Simulation summary

| crystal | symmetry | case | measured | method | remark | result |
|---|---|---|---|---|---|---|
| Ni (nickel) | Fm-3m | -1.5% isotropic strain within the (001) plane | - | SevenNet-0 (machine-learned potential) | - | energy relative to the unstrained cell 3.833 meV/atom; mean in-plane stress, positive in tension -3.925 GPa |
| LaTiAl4 | P6/mmm | +3% [11-20] uniaxial strain | - | DFT (PBEsol) | - | volume 19.9 Å³/atom |
| SbTaO4 | Cmmm | - | - | DFT (PBE) | - | formation energy -2.06 eV/atom |
| Y3Si6N11 | P4bm | +1% biaxial strain in the (001) plane | - | DFT (PBEsol) | - | theoretical smallest direct gap 3.057 eV |
| ordered AlSe0.5S0.5 | R3m | - | - | PBEsol+D3 | - | volume 22.4 Å³/atom |
| ZnB4In | Pmmm | - | - | DFT-LDA | doubtful: it includes the strain energy of another functional's geometry | formation energy 0.48 eV/atom |
| Sr2SnHfO6 | Fm-3m | - | - | HSE06@PBE | - | theoretical band gap 5.48 eV |
| Ge2SiN4 | Imma | +5.4% shear, axes [001] and [100] | - | MACE-MPA-0 (machine-learned potential) | - | energy relative to the unstrained cell 19.71 meV/atom; shear stress 12.27 GPa |
| ordered Sn0.25Si0.25Ge0.5 | P3m1 | -1.6% isotropic strain within the (0001) plane | - | DFT (PBE) | - | volume 25.2 Å³/atom |
| Eu6CdIn | P-6m2 | - | - | DFT (PBEsol) | - | largest spin moment on one atom 7.009 μB |
| RbI | - | sheet | - | DFT (PBEsol) | without LO-TO splitting | highest zone-center phonon 82 cm-1 |
| ordered Hf0.5Ti1.5N | Pmn21 | +2.4% isotropic strain within the (001) plane | - | DFT (PBEsol) | - | density of states within about 0.4 eV of the Fermi level 0.540 states/eV per atom; energy relative to the unstrained cell 15.51 meV/atom; mean in-plane stress, positive in tension 8.077 GPa |
| ordered PbS0.5Se0.5 | R-3m | - | - | SevenNet-0 (machine-learned potential) | - | volume 28.6 Å³/atom |
| wurtzite gallium nitride | P63mc | - | bulk modulus 195 GPa (wurtzite) | DFT-LDA | - | bulk modulus 198 GPa |
| Cd5MgS5Se | P31m | - | - | DFT (PBEsol) | - | formation energy -0.75 eV/atom |
| ThTi2O6 (thorium titanate) | C2/c | - | - | r2SCAN+rVV10 | - | electron effective mass 2.98 m_e |
| Ho3Ni7C2 | R-3m | - | - | DFT (PBE) | - | formation energy -0.28 eV/atom |
| ZrW5N6 | P-31m | - | - | DFT (PBE) | - | volume 10.5 Å³/atom |
| ordered Ge0.5Sn0.5Se2 | - | two-dimensional structure | - | HSE06+D3(BJ) | - | theoretical smallest direct gap 1.017 eV |
| D022 VPd3 | I4/mmm | - | volume 14.34 Å³/atom (diffraction) | DFT (PBEsol) | - | volume 14.0 Å³/atom |
| PdPtGeSi | Pm | - | - | SevenNet-0 (machine-learned potential) | - | lowest optical phonon at the zone centre (negative if imaginary) 21.81 cm⁻¹ |
| FeCoPdMn | Pmmm | - | - | DFT (PBEsol) | - | volume 11.8 Å³/atom |
| CoNi2Si6 | I4/mmm | - | - | r2SCAN meta-GGA | - | density of states within about 0.2 eV of the Fermi level 0.139 states/eV per atom |
| MgHgZnTe3 | Imm2 | -2% uniaxial strain along [010] | - | PBEsol+U | - | hole mass (harmonic mean over directions) 0.177 m_e |
| TiSiC2 | P3m1 | +4.5% [1-100] uniaxial strain | - | r2SCAN meta-GGA | - | volume 12.0 Å³/atom |
| CdI2 | - | sheet | - | DFT-LDA | without LO-TO splitting | highest zone-center phonon 154 cm-1 |
| CdI2-type vanadium ditelluride | - | - | - | DFT-LDA | - | magnetic moment 0.08 μB/atom |
| InGa5N6 | Cm | - | - | DFT (PBEsol) | - | lattice constant a 11.96 Å; lattice constant b 3.233 Å; lattice constant c 7.719 Å; density 6.316 g/cm³; mean distance to the nearest neighbour 1.958 Å; β of the conventional cell 105.3 ° |
| rutile germanium dioxide | P42/mnm | -1.2% isotropic strain within the (001) plane | unstrained GeO2 (rutile, P42/mnm): band gap 4.68 eV (10 K, optical absorption) | GW (G0W0 from PBE) | - | theoretical band gap 3.80 eV |
| Rb2GeS3 | C2/m | +1.5% isotropic strain within the (001) plane | - | HSE06@PBE | - | theoretical smallest direct gap 3.424 eV |
| ordered Mg0.5Zn0.5O | C2/m | in the unit cell of MgMnO2 | - | r2SCAN meta-GGA | - | electron effective mass 0.28 m_e |
| α-aluminum arsenate | - | - | - | DFT (PBEsol) | without LO-TO splitting | highest zone-center phonon 996 cm-1 |